crystal & space group & case & expt. & theory & remark & result \\
\hline
SnSi3 & Cmcm & - & - & PET-OMAD-S (machine-learned potential) & - & volume 23.2 Å³/atom \\
Hg$_2$Zn$_3$S$_2$Te$_3$ & R3m & biaxially strained by -1% in the (10$\bar{1}$0) plane & - & hybrid DFT (HSE06) & - & energy relative to the unstrained cell 1.604 meV/atom; mean in-plane stress, positive in tension -0.908 GPa \\
CrNb$_2$CN$_2$ & Immm & biaxially strained by -3% in the (010) plane & - & DFT-PBEsol & - & density of states within about 0.4 eV of the Fermi level 0.479 states/eV per atom; highest zone-centre vibration of the computed cell 794.1 cm⁻¹; largest spin moment on one atom 1.766 μB; energy relative to the unstrained cell 41.51 meV/atom; mean in-plane stress, positive in tension -24.19 GPa \\
HfSnS$_4$ & P3m1 & +3% strain applied along the [1$\bar{1}$00] axis & - & SCAN0 & - & theoretical smallest direct gap 3.574 eV \\
Mn$_3$Cu & Pm$\bar{3}$m & - & - & rMS-RPBEl & doubtful: the run may have ended in a false, metastable or unconverged electronic or spin state & formation energy 0.32 eV/atom \\
Al4AsS3 & I4/mmm & - & - & TM & - & volume 16.9 Å³/atom \\
boron monoarsenide & R$\bar{3}$m & - & BAs (cubic (zinc blende), F-43m): band gap = 1.82 eV (single crystal, 300 K, UV-visible absorption) & GW (G0W0@PBEsol) & - & theoretical band gap 0.94 eV \\
BaSrMg$_2$SeS$_3$ & Pmm2 & - & - & DFT (r2SCAN) & - & mean electronic relative permittivity 4.673; long-wavelength refractive index (mean over directions) 2.162 \\